Simulation summary

Formula, Space group, Case, Theory, Remark, Result, measured
NbMoSSe3, Pmm2, "neutral Mo-on-Nb antisite (next to 6 Se), 24-atom cell", HISS, -, N(E) within ~0.4 eV of EF 0.282 states/eV per atom, -
YScInN3 (yttrium scandium indium nitride), No. 10, "neutral vacant Y site (Vac_Y), 24-atom supercell, referenced to the pure elements", LDA, doubtful: it includes the strain energy of another functional's geometry, E_form 9.85 eV, -
Ca2MgCu4Si3 (calcium magnesium copper silicide), No. 115, "Bi on the Si site (Bi_Si) (4-fold site), sublattice concentration 1/12", r2SCAN-L, -, N(E) within ~0.4 eV of EF 0.395 states/eV per atom, -
La2LiO3H, No. 71, -, BLYP, doubtful: it includes the strain energy of another functional's geometry, formation energy per atom -2.68 eV per atom, -
FeAu4 intermetallic, -, "(101) film, ~8 Å slab cut parallel to the {551} planes of the cubic parent structure", PBEsol, -, unit-cell edge length a 2.842 Å; unit cell dimension b 20.02 Å; mean NN distance 2.677 Å; thickness between the outermost atoms 7.769 Å, -
HfAuZn4, P6/mmm, "(11-20) surface, 4.3 Å film", PBEsol, -, specific surface energy 1.29 J/m², -
Yb9Si13Ge2, No. 8, middle dopant–dopant configuration, HSE06, doubtful, N(E) within ~0.4 eV of EF 0.379 states/eV per atom, -
Fr4OCl2, -, "(100) film, about 14 Å thick (on the ordered crystal's own axes), with Cs for the outermost Fr", PBEsol, -, CBM depth below vacuum 1.76 eV, -
CoAsTe, P213, "(001) surface, 8.9 Å film", r2SCAN, -, CBM depth below vacuum 4.66 eV, -
YPt2Ni3 intermetallic, No. 191, -, r2SCAN, -, unit-cell edge length a 5.042 Å; c-axis length 4.182 Å; calculated density 11.82 g/cc; mean NN distance 2.595 Å; average distance d_avg from Y to the 18 nearest atoms 3.154 Å, -
CrIr4 intermetallic, No. 87, "(001) facet, 9.4 Å slab", r2SCAN+rVV10, doubtful: it includes the strain energy of another functional's geometry, specific surface energy 3.16 J/m², -
Bi4InAl3Rb4H4, No. 156, -, HSE06, -, calculated band gap Eg 0.94 eV, -
RbCsBr2F2, No. 63, -, r2SCAN+D4, -, electron effective mass 1.41 m_0, -
Pb3CdSnTe5 (lead cadmium tin telluride), No. 8, "(010) facet, 9.0 Å slab", HISS, -, ionization potential (IP) 5.27 eV, -
FeB-type TiB, -, -, r2SCAN, -, unit-cell edge length a 6.111 Å; unit cell dimension b 3.049 Å; c-axis length 4.562 Å; calculated density 4.585 g/cc; mean NN distance 2.081 Å; shortest interatomic distance 1.812 Å, "a = 6.14, b = 3.06, c = 4.57 Å (polycrystal, Debye-Scherrer X-ray powder diffraction, on the paper's own axes), density 4.56 g/cm³ (orthorhombic, theoretical density)"
Ti4Ru3Ag, Fmmm, -, r2SCAN, -, calculated density 8.305 g/cc; mean NN distance 2.670 Å; unit-cell edge length a 6.245 Å; unit cell dimension b 8.802 Å; c-axis length 17.54 Å; average distance d_avg from Ag to the 8 nearest atoms 2.709 Å, -
La3Zn2Al intermetallic, No. 123, -, PBEsol, -, volume per atom 25.5 Å3/atom, -
Hf4Zr4CN7, Cm, "neutral Zr vacancy (site 3 of 4), 48-atom cell", HSE06, -, N(E) within ~0.4 eV of EF 0.207 states/eV per atom, -
CaPdNi3B (calcium palladium nickel boride), No. 191, "neutral antisite Ca on the Ni sublattice (Ca_Ni), 36-atom supercell, referenced to the pure elements", MACE-MPA-0 (machine-learned potential), -, E_form 1.74 eV, -
Zn3Cd3S2Se4, No. 8, "Hg on the Zn site (Hg_Zn) (site 2 of 3), sublattice concentration 1/9", r2SCAN, -, calculated max. energy gap near EF 1.351 eV; calculated HOMO-LUMO energy gap ΔEHL 1.351 eV, -
thortveitite-type Sc2Si2O7, -, "Ge on the Sc site (Ge_Sc), sublattice concentration 1/6", PBEsol+SOC, -, net spin magnetisation per cell 0.999 μ_B; maximum spin magnetic moment on a single atom 0.337 μ_B; largest single-atom μ_orb (magnitude) 0.000 μ_B, -
Co5B2Si, No. 69, "Pt on the Co site (Pt_Co) (3-fold site), sublattice concentration 1/20", PBEsol, -, N(E) within ~0.4 eV of EF 0.956 states/eV per atom; spin polarisation near the Fermi level -22.69 %; net spin magnetisation per cell 6.58 μ_B; maximum spin magnetic moment on a single atom 0.684 μ_B, -
VHfS2Se2, No. 6, -, r2SCAN, doubtful: it includes the strain energy of another functional's geometry, formation energy per atom -1.26 eV per atom, -
Ta2VMo3 intermetallic, No. 123, "(101) facet, 6.0 Å slab", PBEsol, -, N(E) within ~0.2 eV of EF 1.063 states/eV per atom, -
Hf3Zr2N5 (hafnium zirconium nitride), No. 8, -, optB88-vdW, -, N(E) within ~0.4 eV of EF 0.335 states/eV per atom, -
ScAgGa intermetallic, -, "(100) film, t_film ≈ 9 Å, surface ∥ parent {11-20}_hex", PBEsol, -, vacuum work function 4.38 eV, -
Co3Cu intermetallic, No. 166, "(11-20) facet, 6.1 Å slab", r2SCAN, -, mean NN distance 2.372 Å; extent of the slab's atomic coordinates along the surface normal 4.895 Å; shortest interatomic distance 2.321 Å, -
GaInSSe, No. 8, -, r2SCAN+D3(BJ), -, average interlayer distance d 4.630 Å, -
Sr4GaSi3 (strontium gallium silicide), No. 25, "As on the Si site (As_Si) (site 1 of 3), sublattice concentration 1/12", r2SCAN, -, unit-cell edge length a 4.177 Å; unit cell dimension b 4.782 Å; c-axis length 11.46 Å; average nearest-neighbor distance at the 2-coordinate dopant site 2.626 Å; lattice volume change on a per-atom basis 0.147 %, -
AlOCl, -, "neutral vacant Cl site (Vac_Cl) in a sheet, simulation box of 24 atoms", LDA, doubtful, CBM depth below vacuum 4.95 eV, -
hexagonal CsVCl3, P63/mmc, -, EV93, not the ground state, magnetic moment 0.60 μB/atom, -
RbNdO2, R-3m, "(11-20) surface, 3.6 Å film", MS-B86bl, -, specific surface energy 0.44 J/m², -